Simulation summary

Task: estimate the LAK result for sulvanite Cu₃VS₄.
Answer: lattice parameter a 5.468 Å
In experiments on it, a = 5.391 Å (X-ray diffraction).

Task: estimate the HSEsol result for Sr(NO3)2 (space group Pa-3).
Answer: E_f -1.19 eV atom⁻¹
In experiments on Sr(NO3)2 (Pa-3), the formation enthalpy is -978.2 kJ/mol (298 K).

Task: estimate the DFT-r2SCAN result for BN (space group F-43m).
Answer: single-crystal elastic constant C33 822 GPa, single-crystal elastic constant C44 464 GPa and single-crystal elastic constant C66 464 GPa
In the lab, BN (F-43m) shows a C44 of 480 GPa (cubic).

Task: estimate the r2SCAN+D3 result for Tl3PS4 (space group Pnma).
Answer: lattice parameter a 8.785 Å, cell parameter along the b axis 10.787 Å and unit-cell parameter c 9.013 Å
As measured, it has a = 8.733, b = 10.849, c = 8.959 Å (diffraction, on the paper's own axes).

Task: estimate the r2SCAN+rVV10 result for CaFe4Sb12 (space group Im-3).
Answer: E_f -0.10 eV atom⁻¹

Task: estimate the r2SCAN, at 300 K with vibrations result for LaRu4Sb12 (space group Im-3).
Answer: mean atomic volume 24.2 Å^3/atom

Q: What does HSE06+D3 give for orthorhombic BaTi₄O₉ (space group Pmmn) (remark: of the electrons alone, at long wavelengths)?
A: The index of refraction (n) is 2.18 and the refractive index anisotropy (Δn) is 0.0656.
Measurements on it find a refractive index of 2.41 (orthorhombic, at 589 nm, middle principal value).

Q: What does revPBE+D3 give for C15 ZrCr₂ (space group Fd3̄m)?
A: The mean atomic volume is 14.5 Å^3/atom.
As measured, it has a volume of 15.65 Å³/atom (diffraction).

Q: What does rVV10 give for Al2SiO4(OH)2 (space group Pnma)?
A: The E_f is -2.53 eV atom⁻¹.

Task: estimate the B3LYP result for NaCl-type SrTe.
Answer: calculated VBM–CBM gap 3.11 eV
Experiment gives it a smallest direct gap of 3.6 eV (optical spectroscopy).

Task: estimate the TASK result for wurtzite AlN (space group P6₃mc) (on the r2SCAN structure).
Answer: calculated VBM–CBM gap 5.89 eV
Experiment gives AlN (P63mc) a band gap of 6.2 eV (2H, direct).

Task: estimate the PBE+D3 result for zincochromite (ZnCr₂O₄).
Answer: bulk modulus K 186 GPa
In experiments on it, the bulk modulus is 183.1 GPa (spinel).

Task: estimate the r2SCAN+D3 result for L12 Mn₃Ir.
Answer: E_f -0.36 eV atom⁻¹

Task: estimate the HISS result for monoclinic K₂CuGa₃Se₆ (space group C2/c) (on the r2SCAN+rVV10 structure).
Answer: calculated min. direct gap 2.85 eV

Task: estimate the BLYP result for calcite (CaCO₃).
Answer: static relative permittivity 8.1
In the lab, CaCO3 (R-3c) shows a static permittivity of 8.67 (calcite).

Q: What does PBEsol+U give for monoclinic Pb₄FeSb₆S₁₄ (space group P2₁/c) (on the r2SCAN+D4 structure) (remark: on the structure from r²SCAN+D4)?
A: The electronic contribution to the dielectric constant is 12.5.

Q: What does r2SCAN, at 300 K with vibrations give for rhombohedral B4C (space group R-3m)?
A: The mean atomic volume is 7.5 Å^3/atom.

Q: What does r2SCAN+rVV10 give for zinc-blende InP (space group F-43m)?
A: The bulk modulus K is 71 GPa.
As measured, it has a bulk modulus of 71.1 GPa.

Task: estimate the PBE+D3 result for Na (space group Im-3m).
Answer: bulk modulus K 9 GPa
In the lab, it shows a bulk modulus of 7 GPa.

Task: estimate the HSEsol result for orthorhombic Ga₂SnGeS₆ (space group Fdd2).
Answer: lattice parameter a 7.156 Å, cell parameter along the b axis 44.821 Å and unit-cell parameter c 11.748 Å
Measurements on it find a = 7.229, b = 45.366, c = 11.607 Å (298 K, diffraction, on the paper's own axes).

Q: What does HSE06+D3 give for NaBH4 (space group P42/nmc)?
A: The bulk modulus K is 25 GPa.
When it is measured, the bulk modulus is 22.2 GPa (tetragonal).

Task: estimate the RPBE result for chalcopyrite AgGaSe₂.
Answer: calculated min. direct gap 0.28 eV
As measured, AgGaSe2 (I-42d) has a band gap of 1.83 eV (polycrystal, 10 K, photoluminescence).

Task: estimate the revTPSS result for rock salt NaCl (space group Fm3̄m).
Answer: zone-center TO phonon frequency 163 cm-1
As measured, NaCl (Fm-3m) has a zone-centre TO phonon of 164 cm⁻¹ (300 K, reststrahlen frequency).

Q: What does LAK give for monoclinic LaVI₅O₁₆ (space group P2₁/c)?
A: The lattice parameter a is 7.628 Å, the cell parameter along the b axis is 18.270 Å, the unit-cell parameter c is 12.753 Å and the angle β between lattice vectors a and c is 124.29 °.